tetragonal Fe$_{2}$Co$_{2}$PtNi (110) [P4/mmm], 6.1 Å slab by EAM (force field) => surface energy γ 2.06 J m-2
trigonal HfPtSe$_{2}$Te$_{2}$ [P3m1], neutral Te interstitial (Te$_\text{i}$), 24-atom simulation cell, with respect to the elemental phases by rVV10 => energy of formation 2.72 eV
FeCoB [Fmmm], Mn substituting for Fe, 1 in 12 by GGA-PBEsol => substitution energy E$_{sub}$ -0.07 eV
CsAgF$_{3}$ perovskite [I4/mcm] by SCAN => V/N 17.3 A^3/atom; vs experiment: volume 17.94 Å³/atom (diffraction)
trigonal TaMoN$_{2}$ [P$\bar{3}$m1], neutral C interstitial (C$_\text{i}$), 36-atom simulation cell, with respect to the elemental phases by GGA-PBE => energy of formation 4.06 eV
orthorhombic Ta$_{2}$O$_{5}$ (010) [Pmmn], 19.7 Å slab by GGA-PBEsol (remark: doubtful: it includes the strain energy of another functional's geometry) => surface energy γ 0.86 J m-2
rhombohedral Cd$_{2}$SSe (11$\bar{2}$0) [R3m], 8.4 Å slab by HSE06@PBE => conduction band minimum below the vacuum level 4.05 eV
triclinic Ba$_{2}$SrSi$_{6}$ [P$\bar{1}$], substitutional Rb on the Ba site (RbBa), 1 of 8 replaced by GGA-PBEsol => substitution energy E$_{sub}$ 1.73 eV
tetragonal Al$_{3}$PAs$_{2}$ [I$\bar{4}$m2], neutral P antisite on the Al site (PAl) (next to 4 As), periodic cell with 30 atoms by HSE06@PBE => calculated largest energy gap near the Fermi level 1.358 eV, calculated HOMO-LUMO energy gap ΔE$_{HL}$ 0.541 eV
trigonal MgHgZnS$_{3}$ (11$\bar{2}$0) [P3m1], 6.0 Å slab by GGA-PBEsol => surface energy γ 0.45 J m-2
CrSi2 [P6422] by r²SCAN => V/N 11.6 A^3/atom; vs experiment: volume 12.02 Å³/atom (diffraction)
zinc blende CdO by GGA-PBE => cell length a 5.127 Å, density 6.330 g cm⁻³, average nearest-neighbor distance ⟨d$_{NN}$⟩ 2.220 Å, shortest interatomic distance d$_{min}$ 2.220 Å; vs experiment: CdO (cubic, Fm-3m): density 8150 kg/m³ (298 K)
wurtzite ZnS (10$\bar{1}$0), 6.7 Å slab by GGA-PBEsol (remark: doubtful: it includes the strain energy of another functional's geometry) => surface energy γ 0.46 J m-2
trigonal Ag$_{5}$Pb$_{2}$O$_{6}$ [P$\bar{3}$1m], substitutional Sn on the Pb site (SnPb), 1 of 4 replaced by GGA-PBE => substitution energy E$_{sub}$ -1.93 eV
monoclinic Mg$_{6}$SbAs$_{3}$ [Cm] by PET-MAD-S 1.6 (machine-learned potential) => compression modulus 48 GPa
fcc Ag by PET-OMAD-S (machine-learned potential) => V/N 16.6 A^3/atom; vs experiment: volume 16.87 Å³/atom (diffraction)
V2CN [P4/mmm], (110) surface, 10.3 Å film by r²SCAN => electronic density of states near the Fermi level (within about 0.2 eV) 0.680 states/eV per atom
orthorhombic GaAlNP [Pmm2], substitutional Cd on the Ga site (CdGa), 1 of 8 replaced by DFT-LDA => electronic density of states near the Fermi level (within about 0.4 eV) 0.121 states/eV per atom
trigonal BAlAsSb (11$\bar{2}$0) [P3m1], 3.8 Å slab by GGA-PBEsol => conduction band minimum below the vacuum level 4.39 eV
Al3GaSbAs3 [R3m] by GGA-PBEsol => density 4.235 g cm⁻³, average nearest-neighbor distance ⟨d$_{NN}$⟩ 2.494 Å, cell length a 8.202 Å, cell length c 10.04 Å, mean separation ⟨d⟩ between antimony and its 4 closest neighbors 2.602 Å, mean separation ⟨d⟩ between arsenic and its 4 closest neighbors 2.482 Å
trigonal WSSe [P$\bar{3}$m1], sheet, 3-layer by PBE+D3(BJ) => effective mass of electrons 0.55 m_0
TiSnS$_{2}$Te$_{2}$, sheet by GGA-PBE => electronic density of states near the Fermi level (within about 0.4 eV) 0.365 states/eV per atom
trigonal SnO$_{2}$ (0001) [P3$_{1}$21], 10.6 Å slab by HSE06@PBE => conduction band minimum below the vacuum level 5.58 eV; vs experiment: SnO2 (P42/mnm): electron affinity 4.8 eV
rhombohedral Li$_{2}$TaNbO$_{6}$ [R3], substitutional Pb on the Li site (PbLi) (site 1 of 2), 1 of 8 replaced by GGA-PBEsol => substitution energy E$_{sub}$ 4.29 eV
monoclinic CuAl$_{7}$ [C2/m], substitutional Si on the Al site (SiAl) (site 3 of 4), -3.6% (001) biaxial strain ({111} of the parent cubic lattice), 14.3% Si-doped by r²SCAN => electronic density of states near the Fermi level (within about 0.4 eV) 0.333 states/eV per atom
cubic Zr$_{3}$Al (111) [Pm$\bar{3}$m], 10.0 Å slab by PET-MAD-S 1.6 (machine-learned potential) => surface energy γ 1.76 J m-2
hexagonal AgZn$_{3}$ [P$\bar{6}$m2] by GGA-PBE => cell length a 2.866 Å, cell length c 8.818 Å, density 8.049 g cm⁻³, average nearest-neighbor distance ⟨d$_{NN}$⟩ 2.739 Å, shortest interatomic distance d$_{min}$ 2.722 Å
rhombohedral Li$_{4}$Ag$_{2}$InBi [R3m], neutral Li antisite on the Ag site (LiAg) (next to 1 Bi, 3 In and 10 Li), 32-atom simulation cell, with respect to the elemental phases by PET-OMat-S (machine-learned potential) => energy of formation 0.00 eV
monoclinic HfSSe [P2$_{1}$/m] by PBE+rVV10L => hole conductivity effective mass (directional harmonic mean) 0.287 m_0
monoclinic HfPtS$_{4}$ [P2/m], sheet, 1 ML by r2SCAN+D3(BJ) (remark: doubtful: the cell's symmetry or starting geometry may have kept it from a lower structure) => VBM depth below vacuum 6.36 eV
ZrTiGeSi3 [C2], (100) surface, 6.6 Å film by r²SCAN => calculated band-gap energy 0.00 eV
Ge5SSeTe3(010) [#8], 4.1 Å slab by GGA-PBE => calculated minimum direct band gap 0.999 eV